Computed values

Q: What does WC give for Au2TiSe3 [Imm2, orthorhombic]?
A: The computed minimum vertical band gap is 0.557 eV.

Task: estimate the HSE06 result for KZn2BO3Cl2 [R32, rhombohedral] ((0001) biaxial strain, ε∥ = +1.5%, ε⊥ = 0).
Answer: computed minimum vertical band gap 5.847 eV, strain-induced change in total energy 3.828 meV/atom and average in-plane stress (σxx + σyy)/2 (tensile > 0) 1.887 GPa

Q: What does HSE06 give for In2SSeTe [Cm, monoclinic]?
A: The computed minimum vertical band gap is 1.311 eV.

Task: estimate the HSE06 result for AgCdGaSe3 [Cm, monoclinic].
Answer: computed minimum vertical band gap 0.852 eV

Task: estimate the HSE06 result for Cd2Zn3SSe4 [R3m, rhombohedral] (under biaxial strain of -3% in the (11-20) plane).
Answer: computed minimum vertical band gap 1.842 eV, strain-induced change in total energy 14.47 meV/atom and average in-plane stress (σxx + σyy)/2 (tensile > 0) -3.122 GPa

Q: What does HSE06 give for Sr2SeH2 [I4/mmm, tetragonal]?
A: The computed minimum vertical band gap is 3.266 eV.

Task: estimate the WC result for Ca4PCl5 [C2/m] (+2% uniaxial strain along [100], other dimensions held).
Answer: computed minimum vertical band gap 1.937 eV

Measurements on unstrained HfO2 (monoclinic, P21/c) find a smallest direct gap of 5.61 eV (powder, 300 K, diffuse reflectance).
Q: What does DD-r2SCANH+SOC give for tetragonal hafnia (+2% uniaxial deformation along [110])?
A: The computed minimum vertical band gap is 7.091 eV.